{"formula": "intermetallic TmAu2", "sg": "#139", "xc": "r²SCAN+D3", "E_form [eV/atom]": -0.97}
{"formula": "Bi2Mo2O9", "sg": "P21/c", "xc": "GGA-PBEsol", "E_form [eV/atom]": -1.77}
{"formula": "L21 InZrPd2", "xc": "GGA-PBE", "E_form [eV/atom]": -0.70}
{"formula": "B1 LaTe", "xc": "PBE0", "E_form [eV/atom]": -1.82, "measured": "formation enthalpy = -279.2 kJ/mol (298 K, Knudsen effusion mass spectrometry)"}
{"formula": "lacunar spinel V4AlS8", "sg": "#216", "xc": "GGA-PBE", "E_form [eV/atom]": -0.99}
{"formula": "D022 TaPd3", "sg": "I4/mmm", "xc": "BLYP", "E_form [eV/atom]": -0.44, "measured": "formation enthalpy = -144.4 kJ/mol (direct synthesis calorimetry at 1473 K)"}
{"formula": "CsLu7Se11 (cesium lutetium selenide)", "sg": "#64", "xc": "r²SCAN+D4", "E_form [eV/atom]": -2.09}
{"formula": "InNd4SbS9", "sg": "#96", "xc": "r²SCAN+D4", "E_form [eV/atom]": -1.82}